| Formula | Space group | expt. | Functional | Volume [Å³ per atom] |
|---|---|---|---|---|
| Tc$_2$OsC | P$\bar{6}$m2, hexagonal | - | DFT-PBE | 12.1 |
| WIrAl$_2$ | P4/nmm, tetragonal | - | DFT-r2SCAN | 14.5 |
| Ag$_3$F$_8$ | P$\bar{1}$, triclinic | Ag3F8 (P21/c): volume 13.71 Å³/atom (diffraction) | DFT-HSE06 | 16.7 |
| Ba$_3$MgMn$_2$O$_6$ | C2, monoclinic | - | DFT-r2SCAN | 17.1 |
| CaSiF6 | Fm-3m | - | DFT-PBE | 15.8 |
| LiRhF$_6$ | R$\bar{3}$, rhombohedral | volume 12.33 Å³/atom (diffraction) | DFT-PBE | 13.7 |
| Rb$_2$AgScF$_6$ | Fm$\bar{3}$m, cubic | - | DFT-r2SCAN | 17.1 |
| Mn$_3$GeO$_5$ | C222, orthorhombic | - | r2SCAN+U | 13.9 |